DFT results

At the r²SCAN level, La2Si2Te (R-3m) shows a phonon-limited in-plane resistivity ρab at 300 K of 22.87 uOhm cm, a c-axis resistivity due to electron-phonon scattering at 300 K of 572.6 uOhm cm, a λe-ph of 0.571 and an electron mean free path at 300 K of 5.978 nm.
At the r²SCAN level, scheelite-type SrMoO4 (I41/a) (+0.75% biaxial strain in the (001) plane) shows a mean atomic volume of 14.7 Å^3/atom. Experiment gives unstrained SrMoO4 (I41/a) a volume of 14.55 Å³/atom (diffraction).
According to vdW-DF3-opt2, BaSrZn3O5 (Amm2) has a density of states N(E) averaged over approximately EF ± 0.2 eV of 0.094 states/eV per atom.
At the HSE06+D3(BJ) level, ordered TlOCl0.5I0.5 (Pmm2) ((001) in-plane biaxial strain of +1.2%) shows a mean atomic volume of 22.7 Å^3/atom.